Crystal, Symmetry, System, Functional, Remark, Result, lab value
Si1 Sn1 W1, #8, -, revTPSS, doubtful: it includes the strain energy of another functional's geometry, formation energy per atom 0.01 eV atom⁻¹, -
Ni3 Pd1 Si4, #6, -, GFN1-xTB (tight binding), doubtful: it relaxed to a cell whose proportions differ from the given one's by over 8%, volume per atom 14.4 Å³/atom, -
Ru, Fm-3m, -, DFT-PBE, -, volume per atom 13.8 Å³/atom, Ru (P63/mmc): volume = 13.57 Å³/atom (diffraction)
ordered Mg0.5Zn0.5O, #156, -, DFT (LDA), -, static dielectric constant 7.4, -
Zr4AlN3, P63/mmc, on the lattice of Ti4AlN3, DFT-PBE, -, lowest optical phonon frequency at Γ (imaginary shown as negative) 68.67 1/cm, -
ordered Cd0.25Mg0.5Zn0.25S0.75Se0.25, #8, -, DFT-r2SCAN, -, a-axis lattice constant 8.105 Å; b-axis lattice constant 8.096 Å; lattice constant c 5.675 Å; theoretical density 3.582 g/cm^3; mean nearest-neighbour distance 2.419 Å; interaxial angle β in the conventional cell 90.28 deg, -
γ-Zn3P2O8, -, +1% axial strain in the [010] direction, HSE06@PBE, -, calculated bandgap 5.67 eV, -
Ge4 Si5 Sn3, #156, -, PET-OMAD-S (machine-learned potential), without LO-TO splitting, ω_max(Γ) 438 1/cm, -
Ca1 P2 Rh2, #139, -, DFT-PBE, -, "D(E) averaged from about 0.2 eV below to about 0.2 eV above EF 0.600 states/eV per atom; direction-averaged ωp 2.769 eV; ħω_p,ab 2.229 eV; ħω_p,c 3.615 eV; orientation-averaged ρλ product 22.91 10⁻¹⁶ Ω m²; ρλ figure of merit for basal-plane transport 33.64 10⁻¹⁶ Ω m²", -
Ba1 O9 Ru3 Sr2, #123, -3% axial strain in the [100] direction, DFT-PBE, -, volume per atom 12.6 Å³/atom, -
tetragonal NaAlH4, -, biaxially strained by -4.5% in the (001) plane, GW (G0W0@PBE), -, calculated smallest valence-to-conduction band gap at the same k-point 7.016 eV, -
TaW2N3, P-62c, +1.2% biaxial strain in the (0001) plane, MACE-MPA-0 (machine-learned potential), -, volume per atom 10.3 Å³/atom, -
ordered K0.5Na0.5TaO3, #123, -, DFT-PBEsol, -, volume per atom 12.5 Å³/atom, -
Cr1 La1 Sb3, #57, -, SevenNet-l3i5 (machine-learned potential), -, formation energy per atom -0.53 eV atom⁻¹, -
10H-ZnS, #186, biaxially strained by +1% in the (0001) plane, Stillinger-Weber (force field), -, E_strain 1.173 meV atom⁻¹; direction-averaged in-plane stress σip (positive for tension) 0.895 GPa, -
AgIn2S4, I4/mmm, -, PET-OMat-S (machine-learned potential), -, lowest optical phonon frequency at Γ (imaginary shown as negative) -89.95 1/cm, -